| crystal | symmetry | method | volume [Å³ per atom] | lab value |
|---|---|---|---|---|
| MoNi3 | Pmmn | GAM | 11.9 | volume 11.90 Å³/atom (diffraction) |